First-principles data

NbPd₂Zn₃ [P4mm]; r²SCAN; formation energy: -0.3 eV/atom
8H-SiC, (0001)-plane biaxial strain: +1%, cell clamped out of plane; DFT-LDA; theoretical smallest direct gap: 2.815 eV [observed: unstrained SiC (cubic, F-43m): smallest direct gap 6.0 eV (300 K)]
Ba₂AgAu [P3m1]; MACE-MPA-0 (machine-learned potential); elastic constant C44: 4.53 GPa; Poisson's ratio (Hill average): 0.304; longitudinal speed of sound in a polycrystal: 1.849 km/s; transverse speed of sound in a polycrystal: 0.981 km/s; elastic Debye temperature: 91.30 K
ordered W₀.₇₅Mo₀.₂₅S₀.₇₅Se₁.₂₅ [P3m1], (0001)-plane biaxial strain: +2%, cell clamped out of plane; r²SCAN+D3(BJ); energy relative to the unstrained cell: 12.48 meV/atom; mean in-plane stress, positive in tension: 4.927 GPa
ordered BeSe₀.₇₅S₀.₂₅ [Amm2]; DD-r²SCANH; theoretical smallest direct gap: 4.886 eV
Lu₂Mn₃NiSi₄ [C222]; MACE-MPA-0 (machine-learned potential); volume: 15 Å³/atom
MgZrIrIn [F-43m]; GGA-PBEsol; hole mass (harmonic mean over directions): 0.560 m_e; shear modulus (Hill average): 52.52 GPa; Young's modulus (Hill average): 140.2 GPa; elastic constant C11: 168.7 GPa; elastic constant C12: 128.1 GPa
AgAlSe2 [P-4m2], +0.75% biaxial strain in the (001) plane; PBEsol+D3(BJ); volume: 23 Å³/atom [observed: unstrained AgAlSe2 (I-42d): volume 23.83 Å³/atom (diffraction)]
AgGeSeF [P4/nmm]; r²SCAN; formation energy: -0.7 eV/atom
RbCdYBr5Cl [P1], +2% uniaxial strain along [001]; DD-PBE0; theoretical band gap: 6.2 eV
YPtPdIn [F-43m]; BEEF-vdW; volume: 20 Å³/atom
LiCa₂AgF₆ [R3]; PBEsol+D3(BJ); volume: 14 Å³/atom
MgBe₃Se₄ [P4̄3m]; SOGGA; hole mass (harmonic mean over directions): 0.423 m_e; shear modulus (Hill average): 33.43 GPa; Young's modulus (Hill average): 86.61 GPa; highest zone-centre vibration of the computed cell: 545.6 cm⁻¹; energy of mixing from MgSe and BeSe in the F-43m structure: 72.97 meV/atom; Poisson's ratio (Hill average): 0.295
KLiZrF₆ [P312]; HSE; lowest optical phonon at the zone centre (negative if imaginary): 83.50 cm⁻¹
Cd₂HgSeTe₂ [Cm], shear strain of +2.25% between the [001] and [010] directions; DSH; theoretical band gap: 1.0 eV
Ti₃MoC₃N [Amm2]; GGA-PBEsol (remark: without LO-TO splitting); highest zone-center phonon: 739 cm-1
hexagonal MgB₂; r²SCAN-L; theoretical band gap: 0.0 eV [observed: band gap 0 eV (a metal, no gap)]
zinc-blende BN, ε_[001] = +2.4%, uniaxial; PET-OMAD-S (machine-learned potential) (remark: without LO-TO splitting); highest zone-center phonon: 1029 cm-1 [observed: unstrained BN (zinc blende, F-43m): highest zone-centre phonon 1055 cm⁻¹ (UV Raman)]
NbRu3 [P63/mmc]; HSE; density of states within about 0.2 eV of the Fermi level: 0.858 states/eV per atom
PdSn2 [Fm-3m]; HSE (remark: doubtful); density of states within about 0.4 eV of the Fermi level: 0.283 states/eV per atom
TiNiGe [P6̄m2]; HSE; density of states within about 0.2 eV of the Fermi level: 0.413 states/eV per atom; mean Fermi velocity: 4.602 10⁵ m/s; shear modulus (Hill average): 84.00 GPa; Young's modulus (Hill average): 216.7 GPa; elastic constant C11: 324.4 GPa; elastic constant C12: 137.1 GPa
Nb₂Pt [I4/mcm]; HSE; volume: 18 Å³/atom
RuSi [P2₁/c], using the CoSi cell parameters; GGA-PBEsol; resistivity at 300 K: 19 μΩ cm
GeCu2O4 [Fddd]; HSE; volume: 11 Å³/atom